Calculated properties

Task: estimate the PBEsol result for NaF2 in C2/m (remark: without LO-TO splitting).
Answer: highest Γ-point phonon frequency 539 cm^-1

Q: What does rVV10 give for GaIn3Se2S2 in R3m (+3% uniaxial strain along [11-20]) (remark: without LO-TO splitting)?
A: The highest Γ-point phonon frequency is 263 cm^-1.

Experiment gives unstrained WS2 (P63/mmc) a highest zone-centre phonon of 438.3 cm⁻¹ (powder, 300 K, infrared reflectance).
Task: estimate the BEEF-vdW result for 2H-WS2 in P63/mmc (+2.25% shear strain between [11-20] and [0001]) (remark: without LO-TO splitting).
Answer: highest Γ-point phonon frequency 425 cm^-1

Q: What does HSEsol give for Y2AuAg in Amm2 (remark: without LO-TO splitting)?
A: The highest Γ-point phonon frequency is 161 cm^-1.

Q: What does MACE-MPA-0 (machine-learned potential) give for SrAuZn2Ga in I4mm (remark: without LO-TO splitting)?
A: The highest Γ-point phonon frequency is 152 cm^-1.

Q: What does r²SCAN give for cubic AlLiK2H6 (+1.6% biaxial strain in the (001) plane, other dimensions held) (remark: without LO-TO splitting)?
A: The highest Γ-point phonon frequency is 1493 cm^-1.

Q: What does HSE06 give for ordered Rb0.5K0.5O in C2/c (+0.75% uniaxial strain along [001]) (remark: without LO-TO splitting)?
A: The highest Γ-point phonon frequency is 887 cm^-1.

Q: What does HISS give for AlMg3N3 in P4/mmm (remark: without LO-TO splitting)?
A: The highest Γ-point phonon frequency is 1064 cm^-1.

Q: What does PBEsol give for SnPb3Se3Te in R3m (-1% biaxial strain in the (0001) plane) (remark: without LO-TO splitting)?
A: The highest Γ-point phonon frequency is 152 cm^-1.

Q: What does r²SCAN give for CdSr2O2ClBr in I4mm (remark: without LO-TO splitting)?
A: The highest Γ-point phonon frequency is 572 cm^-1.

Task: estimate the SevenNet-l3i5 (machine-learned potential) result for Au2AgSn3In2 in P-4m2 (remark: without LO-TO splitting).
Answer: highest Γ-point phonon frequency 107 cm^-1

Q: What does PET-OMat-S (machine-learned potential) give for Sn2GePb5 in Pm (+4.5% biaxial strain in the (001) plane, other dimensions held) (remark: without LO-TO splitting)?
A: The highest Γ-point phonon frequency is 143 cm^-1.